Simulation summary

ThTlAuSe3 in Cmcm
functional: r2SCAN meta-GGA
theoretical density: 8.518 g/cm^3
average nearest-neighbour interatomic distance: 2.797 Å
lattice parameter a: 4.259 Å
b-axis length: 14.55 Å
unit-cell parameter c: 10.95 Å
average of the 4 shortest interatomic distances from the Au site: 2.652 Å

tetragonal TaPd in P4/nmm, tetragonal
functional: SevenNet-0 (machine-learned potential)
atomic volume: 16.8 Å3/atom

cubic SnCl2 in Fm-3m, cubic
functional: r2SCAN+rVV10
atomic volume: 27.0 Å3/atom
measured: SnCl2 (Pnma): volume = 26.49 Å³/atom (diffraction)

tetragonal Fe4PtPd3 in P4/mmm, tetragonal
functional: MS1
magnetic moment per atom: 1.74 μ_B/atom

tetragonal KHBr2 in I4/mcm, tetragonal, strained +4.5% in shear between [001] and [100]
functional: r2SCAN meta-GGA
harmonic mean of the directional hole effective masses: 1.072 m_e
strain energy E_s: 1.004 meV atom⁻¹
shear stress τ: 0.259 GPa

orthorhombic SbGa2NAs2 in Imm2, orthorhombic
functional: HSE06 hybrid DFT
remark: doubtful: it includes the strain energy of another functional's geometry
ΔH_f: 0.10 eV atom⁻¹

cubic MgTe in F-43m, cubic
functional: DFT-LDA
remark: doubtful: it includes the strain energy of another functional's geometry
total energy with respect to the P-3m1 structure: -87.26 meV atom⁻¹

monoclinic Pt3Au8 in C2/m, monoclinic
functional: DFT-LDA
calculated electronic band gap: 0.00 eV